{"compound": "NbWTi2O8", "space_group": "Pm", "system": "+3.6% biaxial strain in the (100) plane, other dimensions held", "method": "PET-OMat-S (machine-learned potential)", "strain energy [meV/atom]": 35.52, "average in-plane stress (tensile positive) [GPa]": 11.61}
{"compound": "lead zirconium titanium oxide (Pb3Zr2TiO9)", "space_group": "Amm2, #38", "system": "-4.5% biaxial strain in the (100) plane", "method": "r²SCAN+rVV10", "CBM effective mass [m0]": 0.30}
{"compound": "barium yttrium manganese oxide (BaY2MnO5)", "space_group": "Immm, #71", "system": "-1.6% uniaxial strain along [100]", "method": "DFT (PBEsol)", "net magnetic moment μ [Bohr magnetons per atom]": 0.4}
{"compound": "TaNi3GeSi3", "space_group": "Pm, #6", "system": "+1.5% biaxial strain in the (001) plane", "method": "DFT-LDA", "density of electronic states g(E) within roughly 0.2 eV on either side of the Fermi level [states/eV per atom]": 0.436}
{"compound": "vanadium disulfide", "system": "two-dimensional structure", "method": "DFT (PBEsol)", "net magnetic moment μ [Bohr magnetons per atom]": 0.3}
{"compound": "calcium iridium silicide (CaIrSi3)", "space_group": "I4mm, #107", "method": "DFT (PBEsol)", "c-axis resistivity–mean free path product [10⁻¹⁶ Ω m²]": 12.99}
{"compound": "ZnCdTe2", "space_group": "P-4m2", "system": "at 4.5 GPa", "method": "DFT (r2SCAN)", "a [Å]": 4.332, "lattice constant c [Å]": 6.234, "volumetric mass density [g/cm3]": 6.146, "mean nearest-neighbour distance [Å]": 2.632, "smallest first-neighbour distance of cadmium [Å]": 2.747, "distance from cadmium to the furthest atom in its first coordination sphere [Å]": 2.747}
{"compound": "Hf4CN3", "space_group": "R-3m", "method": "DFT (r2SCAN)", "ΔH_f [eV atom⁻¹]": -1.8}
{"compound": "iridium platinum silicide (IrPt3Si4)", "space_group": "Pm, #6", "method": "PET-OMat-S (machine-learned potential)", "average volume per atom [Å³/atom]": 15}
{"compound": "niobium palladium phosphide (Nb4Pd3P8)", "space_group": "P-4m2, #115", "method": "AM05", "density of electronic states g(E) within roughly 0.4 eV on either side of the Fermi level [states/eV per atom]": 0.410}
{"compound": "intermetallic Pd3Ni4", "space_group": "R-3m, #166", "system": "spins ferromagnetic", "method": "WC", "calculated band gap [eV]": 0.0}
{"compound": "ScGe2SbTe5", "space_group": "P3m1, #156", "system": "+4.5% shear strain between [1-100] and [0001]", "method": "r²SCANh", "calculated direct gap E_g,dir [eV]": 0.763}
{"compound": "BaSrTi2O6", "space_group": "P4/mmm", "method": "DFT (PBE)", "calculated direct gap E_g,dir [eV]": 2.017, "experiment": "BaSrTi2O6 (alloy, Pm-3m): smallest direct gap 3.96 eV (film, optical transmittance)"}
{"compound": "gallium scandium oxide (GaSc3O6)", "space_group": "R3, #146", "method": "GW (G₀W₀@PBE)", "calculated band gap [eV]": 6.5}
{"compound": "ordered GaTe0.25Se0.75", "space_group": "P3m1, #156", "system": "-3% biaxial strain in the (0001) plane", "method": "PBE+D3(BJ)", "a [Å]": 3.738, "lattice constant c [Å]": 16.36, "volumetric mass density [g/cm3]": 5.398, "mean nearest-neighbour distance [Å]": 2.467, "smallest first-neighbour distance of selenium [Å]": 2.464, "distance from selenium to the furthest atom in its first coordination sphere [Å]": 2.467}
{"compound": "tungsten disulfide", "system": "two-dimensional structure, +0.5% biaxial strain in its plane", "method": "GFN1-xTB (tight binding)", "remark": "doubtful", "hole eff. mass (directional harmonic avg.) [m0]": 0.662}